Computed values

When Sc2Zn2O5 (P-3m1, no. 164) is calculated with SevenNet-l3i5 (machine-learned potential) (remark: without LO-TO splitting), the highest phonon wavenumber at q = 0 (without LO–TO splitting) is 587 1/cm.
We ran r2SCAN+SOC on NbMo2Pt2Si6 (Cm) and found that its volume per atom is 14.4 Å^3/atom.
We ran MS-PBEl on CsKUBr6 (F-43m) (remark: doubtful: it includes the strain energy of another functional's geometry) and found that its ΔH_mix relative to Cs2UBr6 (Fm-3m) and K2UBr6 (Fm-3m) is -5.320 meV atom⁻¹.
When chalcopyrite AgInS2 (I-42d) is calculated with DFT (r2SCAN), the a-axis length is 5.892 Å, the c lattice constant is 11.33 Å, the volumetric mass density is 4.842 g/cm3, the average nearest-neighbour interatomic distance is 2.500 Å and the mean separation ⟨d⟩ between indium and its 4 closest neighbors is 2.480 Å. When it is measured, a = 5.828, c = 11.19 Å (chalcopyrite, 298 K, low-temperature form) and the density is 4.97 g/cm³ (chalcopyrite).
When Rb2InBiBr6 (R3, no. 146) is calculated with DFT (r2SCAN), the a-axis length is 8.286 Å and the c lattice constant is 20.28 Å.
We ran rev-vdW-DF2 on a (110) slab of Hf5In (P4/mmm, no. 123) (d_slab = 8.8 Å) and found that its DOS within ~0.2 eV of EF is 1.185 states/eV per atom.
When a (111) slab of Zr3Sn (Pm-3m, no. 221) (d_slab = 15.3 Å) is calculated with hybrid DFT (HSE06), the theoretical energy gap is 0.00 eV. Experiment gives bulk Zr3Sn (A15, Pm-3n) a band gap of 0 eV (a metal, no gap).
When a (110) slab of Ru3B (Cmcm, no. 63) (d_slab = 5.3 Å) is calculated with r2SCAN+D3(BJ)-ATM+SOC, the theoretical energy gap is 0.00 eV.
We ran DFT (r2SCAN) on a 2D sheet of Mo2S2SeTe (Pm, no. 6) (3-layer-thick film) (remark: doubtful) and found that its ionisation energy is 4.01 eV.
We ran DFT-PBEsol on a neutral Cu vacancy (9-fold site) in LaCu4Ga6 (P-6m2) (33-atom cell) and found that its DOS within ~0.4 eV of EF is 0.345 states/eV per atom.
We ran DFT-PBEsol on a (110) slab of NbVCo2 (P4/mmm, no. 123) (d_slab = 3.9 Å) and found that its workfunction is 4.26 eV.
When a (110) slab of VMn5Ga4 (P4/mmm, no. 123) (d_slab = 8.0 Å) is calculated with DFT-PBEsol (remark: doubtful), the workfunction is 4.78 eV.
We ran SCAN+rVV10 on a (11-20) slab of AlBN2 (R3m, no. 160) (d_slab = 7.1 Å) (remark: doubtful: it includes the strain energy of another functional's geometry) and found that its surface energy γ is 1.67 J m⁻².
When the Bi_Cd defect in CdHg3S4 (Pmn21, no. 31) (on 1 of 4 sublattice sites) is calculated with PET-OMat-S (machine-learned potential), the ΔE_sub is 1.14 eV.
When Cd3HgO4 (Pmmm, no. 47) is calculated with r2SCAN+D3(BJ) (remark: doubtful: two programs disagree under rev-vdW-DF2), the ΔH_mix relative to HgO (Pnma) and CdO (Pnma) is 37.40 meV atom⁻¹.
We ran hybrid DFT (HSE06) on the Te_Ni defect in NiO (R-3m, no. 166) (on 1 of 14 sublattice sites) (remark: doubtful: it includes the strain energy of another functional's geometry) and found that its ΔE_sub is 8.18 eV.
We ran evGW0@r2SCAN on beta-GaS and found that its theoretical largest Eg near the Fermi energy is 2.728 eV and its theoretical occupied-unoccupied gap is 2.728 eV. Measurements on GaS (P63/mmc) find a band gap of 2.55 eV (derivative of transmittance and reflectance spectra).
We ran DFT (r2SCAN) on Y4Co4InGa (P4/m, no. 83) (remark: doubtful: it relaxed to a cell whose proportions differ from the given one's by over 8%) and found that its compression modulus is 72 GPa.
We ran hybrid DFT (HSE06) on K4Re2OCl10 (Fmmm, no. 69) (remark: not the ground state) and found that its theoretical occupied-unoccupied gap is 1.167 eV.
We ran rMS-RPBEl on a (110) slab of Al2CS (I-42d, no. 122) (d_slab = 10.6 Å) and found that its ionisation energy is 5.05 eV.
When the Sc_Ta defect in Ba2LaTaO6 (R-3, no. 148) (on 1 of 4 sublattice sites) is calculated with r2SCAN+rVV10, the theoretical largest Eg near the Fermi energy is 3.924 eV and the theoretical occupied-unoccupied gap is 0.000 eV.
When a (11-20) slab of La3Bi2S (P-3m1, no. 164) (d_slab = 4.5 Å) is calculated with HISS, the DOS within ~0.2 eV of EF is 0.383 states/eV per atom.
When the Cr_Zr defect in rock-salt ZrN (Fm-3m, no. 225) (6.25% Cr doping) is calculated with hybrid DFT (HSE06) (remark: doubtful), the net magnetic moment of the simulation cell (spin only) is 2.679 Bohr magnetons.
We ran hybrid DFT (HSE06) on a neutral O interstitial in cubic BaZrO3 (Pm-3m) (40-atom cell) and found that its theoretical largest Eg near the Fermi energy is 4.474 eV and its theoretical occupied-unoccupied gap is 4.474 eV. As measured, undoped BaZrO3 (cubic perovskite, Pm-3m) has a band gap of 5.33 eV.
When KLiO (Cmce) is calculated with r2SCAN+D4, the theoretical Eg^dir is 3.313 eV.
We ran DFT-PBEsol on the In_Zr defect (15-fold site) in D88 Zr5Si3 (on 1 of 20 sublattice sites) and found that its ΔE_sub is 1.82 eV.
We ran r2SCAN+rVV10 on S substituting for O (site 2 of 4) in FeNbO4 (C2/m) (1 in 24) (remark: not the ground state) and found that its theoretical largest Eg near the Fermi energy is 0.788 eV and its theoretical occupied-unoccupied gap is 0.788 eV. Experimentally, undoped FeNbO4 (phase not stated) has an optical gap of 2.05 eV (indirect, photoelectrolysis quantum efficiency).
When the V_F^{0} defect (next to 1 Al) in artroeite (H2PbAlO2F3) (36-atom supercell, referenced to the pure elements) is calculated with DFT (r2SCAN), the formation energy is 6.20 eV.
We ran HSE06+D3(BJ) on Sc2S2BrI (Pmm2, no. 25) and found that its theoretical largest Eg near the Fermi energy is 2.711 eV and its theoretical occupied-unoccupied gap is 2.711 eV.
We ran DFT (r2SCAN) on CoPd5 (Cmmm, no. 65) and found that its net spin moment is 0.64 μB/atom.
We ran HSEsol on a 2D sheet of Pt2S3Se and found that its ionisation energy is 6.67 eV.
When the V_C^{0} defect (site 1 of 4) in Hf2Ti6C5 (Cm, no. 8) (26-atom supercell, referenced to the pure elements) is calculated with DFT (LDA) (remark: doubtful: it includes the strain energy of another functional's geometry), the formation energy is 3.29 eV.